Computed values

formula  symmetry  system  method  result  observed
trigonal CdZnSSe(11-20) surface  P3m1  6.2 Å slab  PW91  theoretical band gap Eg 2.04 eV  Cd0.5Zn0.5S0.5Se0.5 (wurtzite, P63mc): band gap 2.45 eV (film, 300 K, optical transmission)
tetragonal LuNi2B2C  I4/mmm  -  DFT-PBE  cell parameter a 3.472 Å; lattice parameter c 10.57 Å  a = 3.464, c = 10.631 Å (diffraction)
SrCaZr2Al8  Cm  neutral Al-on-Zr antisite (next to 12 Al, 1 Sr and 3 Zr), 36-atom cell  r2SCAN+SOC  mean density of states in a window of roughly ±0.4 eV centred on EF 0.433 states/eV per atom  -
triclinic Na2BaSnO4  P-1  -  MACE-MPA-0 (machine-learned potential)  volume per atom 16.1 Å^3/atom  -
B1 PbSe(110) surface  -  8.8 Å slab  DFT-PBE  average nearest-neighbor distance ⟨dNN⟩ 2.876 Å; geometric slab thickness excluding atomic radii 6.491 Å; shortest nearest-neighbor distance 2.870 Å  -
1T-GeI2  -  atomically thin sheet, number of layers: 2  rev-vdW-DF2  electron band mass 0.22 mₑ  -
purple plague (AuAl2)  Fm-3m  -  DFT (LDA)  volume per atom 17.7 Å^3/atom  volume 18.00 Å³/atom (diffraction)
hexagonal Sc2O2S  P63/mmc  neutral missing O atom (V(O)), vs. pure elements, 30 atoms/cell  MACE-MPA-0 (machine-learned potential)  defect formation energy 5.80 eV  -